Simulation summary

[MN15] C28H18N2O2 (P21/c), at 4.5 GPa: calculated band gap = 2.1 eV [experimental value: C28H18N2O2 (P21/c): optical gap 1.7 eV (film, UV-vis absorption edge)]
[TASK] NaBaPbNbO6 (F-43m, no. 216): calculated band gap = 2.5 eV
[HSEsol] Gd2B3C2 (Cmmm, no. 65), +1.5% uniaxial strain along [001]: calculated band gap = 0.0 eV
[HSEsol] CdPb2ZnO4 (Imm2), at 5 GPa: calculated band gap = 2.0 eV
[HSE06] WGeO4 (P-421m, no. 113): calculated band gap = 1.0 eV
[HSE06] La2YNi9 (R-3m, no. 166): calculated band gap = 0.0 eV
[r2SCAN] Mo3Rh (Pm-3n), -0.75% biaxial strain in the (110) plane: calculated band gap = 0.0 eV
[HSE06] LuNi6Se8 (Fm-3m, no. 225): calculated band gap = 0.0 eV